Calculated properties

As measured, IrZnLa2O6 (P21/c) has an ordered moment of 0.87 μB (monoclinic double perovskite, for Ir, 1.8 K, neutron powder diffraction). With DFT-PBEsol, we obtain for double perovskite IrZnLa$_{2}$O$_{6}$ a density of states within about 0.4 eV of the Fermi level of 0.531 states/eV per atom, a spin polarisation near the Fermi level of -29.72 % and a largest spin moment on one atom of 0.520 μB.
Calculations on C$_{6}$H$_{10}$F$_{6}$N$_{2}$Si (space group #13) (at p = 8 GPa) with DD-r2SCANH yield a calculated smallest direct gap of 6.773 eV.
Calculations on C4H9PO4Se (space group Pc) with r2SCAN+rVV10 yield a calculated band gap of 4.0 eV.
With DFT-PBEsol, we obtain for Sb$_{2}$SeO$_{6}$ (space group #68) (remark: doubtful) a hole mass (harmonic mean over directions) of 1.482 m_e.
Calculations on Ni$_{2}$Pt$_{3}$Fe (space group #1) (P1 atomic arrangement) with PBEsol+DMFT yield a largest lasting moment of a d shell in the paramagnet of 2.839 μB and a largest instantaneous moment of a d shell of 2.996 μB.
Calculations on Cr$_{3}$MoNbC$_{2}$ (space group #8) (uniaxial strain ∥ [001]: -1%) with DFT (r2SCAN) yield a calculated band gap of 0.0 eV.
Calculations on SnKCs$_{2}$OF$_{5}$ (space group #107) with TASK yield a calculated band gap of 5.2 eV.
Calculations on Ru$_{3}$AgNi$_{2}$Pt$_{2}$ (space group #38) with DFT (r2SCAN) yield a density of 13.92 g/cm³ and a mean distance to the nearest neighbour of 2.568 Å.